Computed values

Formula & Symmetry & System & Method & Result & experimental value \\
\hline
RuAl2 & Fddd & - & r2SCAN & a-axis length 4.704 Å; b-axis lattice constant 7.977 Å; unit cell dimension c 8.782 Å; crystallographic density Dx 6.250 g/cm3; average nearest-neighbor distance 2.569 Å; distance from ruthenium to the closest atom in its first coordination shell 2.569 Å & a = 4.715 Å (on the paper's own axes), density = 6.206 g/cm³ (X-ray) \\
Nb₂P₅ & Pnma & +1% equibiaxial strain in (001) & PBE & a-axis length 16.99 Å; b-axis lattice constant 3.391 Å; unit cell dimension c 7.897 Å; crystallographic density Dx 4.974 g/cm3; average nearest-neighbor distance 2.419 Å; distance from niobium to the closest atom in its first coordination shell 2.526 Å & Nb2P5 (orthorhombic high-pressure phase, quenched, Pnma): a = 16.727, b = 3.345, c = 7.909 Å (single crystal, 150 K, Pnma setting, single-crystal X-ray diffraction, on the paper's own axes) \\
ordered Ta₀.₂₅Nb₀.₇₅P & P1 & ordered variant in C2 & PBEsol & a-axis length 4.687 Å; b-axis lattice constant 4.687 Å; unit cell dimension c 6.126 Å; crystallographic density Dx 7.792 g/cm3; average nearest-neighbor distance 2.517 Å & - \\
WMoO6 & P4/mmm & at 10 GPa & PBEsol & a-axis length 3.744 Å; unit cell dimension c 7.487 Å; crystallographic density Dx 5.947 g/cm3; average nearest-neighbor distance 1.870 Å; distance from molybdenum to the closest atom in its first coordination shell 1.866 Å; maximum distance from Mo to its first-shell neighbors 1.872 Å & - \\
GeSi4 & R-3m & - & PBE & a-axis length 3.902 Å; unit cell dimension c 47.78 Å; crystallographic density Dx 2.925 g/cm3; average nearest-neighbor distance 2.375 Å & - \\
ordered Cd₀.₅Zn₀.₅O & R3m & +0.5% equibiaxial strain in (112̄0) & PBE & a-axis length 3.436 Å; unit cell dimension c 17.31 Å; crystallographic density Dx 5.936 g/cm3; average nearest-neighbor distance 2.052 Å; distance from cadmium to the closest atom in its first coordination shell 2.195 Å; maximum distance from Cd to its first-shell neighbors 2.232 Å & - \\
Al₇YN₈ & P4/mmm & - & PBEsol & a-axis length 3.015 Å; unit cell dimension c 16.43 Å; crystallographic density Dx 4.333 g/cm3; average nearest-neighbor distance 1.982 Å; distance from aluminum to the closest atom in its first coordination shell 1.954 Å; maximum distance from Al to its first-shell neighbors 2.323 Å & - \\
Ge₃Si₅C₅Sn₃ & P3m1 & ε_[11̄00] = -1%, uniaxial & rev-vdW-DF2 & a-axis length 3.351 Å; unit cell dimension c 26.70 Å; crystallographic density Dx 4.920 g/cm3; average nearest-neighbor distance 2.081 Å; distance from carbon to the closest atom in its first coordination shell 1.853 Å; maximum distance from C to its first-shell neighbors 2.213 Å & - \\